Calculated properties

GaBP2 [P-4m2] (at 10 GPa) was studied in SCAN, where its calculated band gap equals 0.4 eV.
Fe5Co2Ni3 [P2/m] (+2% uniaxial strain along [010]) was studied in PBEsol, where its magnetic moment equals 1.8 μB per atom.
Ba2ZrSnO6 [P4/mmm, tetragonal] was studied in SevenNet-0 (machine-learned potential), where its lowest optical phonon at the zone centre (negative if imaginary) equals 76.24 cm⁻¹.
Within PBE+U, Ba3Cr2O5F2 [I4/mmm, tetragonal] is found to have a lattice constant a of 4.051 Å and a lattice constant c of 22.03 Å.
Li7NbO6 [R3, rhombohedral] (under biaxial strain of +3% in the (10-10) plane) was studied in PBEsol, where its lattice constant c equals 14.96 Å, its density equals 2.964 g/cm³, its mean distance to the nearest neighbour equals 1.932 Å, its shortest distance from O to its first shell of neighbours equals 1.873 Å, its longest distance from O to its first shell of neighbours equals 2.139 Å and its strain normal to the (10-10) plane equals -2.113 %.
Li3AgAuH5 [Imm2, orthorhombic] was studied in PBE+D3(BJ), where its elastic Debye temperature equals 269.8 K.
SnGe7Si4 [P3m1, trigonal] (under biaxial strain of +3% in the (0001) plane) was studied in PET-MAD-S 1.6 (machine-learned potential), where its volume equals 24 Å³ per atom.
RbAgF3 [Pm-3m, cubic] (uniaxial [111] strain of +1%) was studied in PBEsol, where its volume equals 16 Å³ per atom. Experimentally, unstrained RbAgF3 (I4/mcm) has a volume of 16.94 Å³/atom (diffraction).
Bi3Te2Se [P3m1, trigonal] was studied in r²SCAN+D3(BJ) (remark: doubtful: it includes the strain energy of another functional's geometry), where its formation energy equals -0.3 eV per atom.
Within HSE06, ordered Hf0.4Zr0.4Ti0.2O2 [R-3m, rhombohedral] is found to have a calculated band gap of 3.6 eV.
Within PBEsol, PbCdSSe [R3m, rhombohedral] (under 4 GPa) is found to have an electron effective mass of 0.21 electron masses.
Within LDA, CdSnO2 [P4mm] (remark: doubtful: it includes the strain energy of another functional's geometry) is found to have a formation energy of -1.2 eV per atom.
Within PBEsol, Ag3Cu3Sn2 [Pmm2] (-2% biaxial strain in the (001) plane) is found to have a density of states within about 0.2 eV of the Fermi level of 0.270 states/eV per atom and a mean in-plane stress, positive in tension of -2.209 GPa.
ordered Ge0.5Sn0.5O2 [P-4m2, tetragonal] was studied in rigid-ion Morse (force field), where its volume equals 11 Å³ per atom.
Within vdW-DF-cx, Na4RuIrO6 [C2, monoclinic] (under 4 GPa) is found to have a largest spin moment on one atom of 1.432 μB.
Within PET-OMAD-S (machine-learned potential), ordered Ga0.5Al0.5P [F-43m, cubic] is found to have an energy relative to the P-4m2 order of -1.168 meV/atom.
Within PBEsol, LaFeAl2O6 [P4/mmm, tetragonal] (remark: not the ground state) is found to have a volume of 10 Å³ per atom.
A nanosheet of ordered In0.5Ga0.5S (lattice fixed to that of InGaSe2) was studied in HSE06, where its calculated smallest direct gap equals 2.280 eV.
Ca3Au3SbPAs [P-6] was studied in PBEsol+D3 (remark: doubtful), where its density of states within about 0.2 eV of the Fermi level equals 0.067 states/eV per atom.
Li4TeSeO8 [Amm2] (-1.5% biaxial strain in the (001) plane) was studied in SCAN, where its electron effective mass equals 0.71 electron masses.
ScBN2 [Pna21] was studied in PBEsol, where its calculated smallest direct gap equals 1.828 eV.
Sc2AlAs3 [P-6m2] was studied in LDA, where its density of states within about 0.2 eV of the Fermi level equals 0.201 states/eV per atom.
Within PBE, Mg4HfSiO8 [C2/m, monoclinic] (under 12 GPa) is found to have an electron effective mass of 0.46 electron masses.
Within PBE+D3(BJ), PtSSe [P3m1, trigonal] (uniaxial [1-100] strain of -1%) is found to have a volume of 18 Å³ per atom.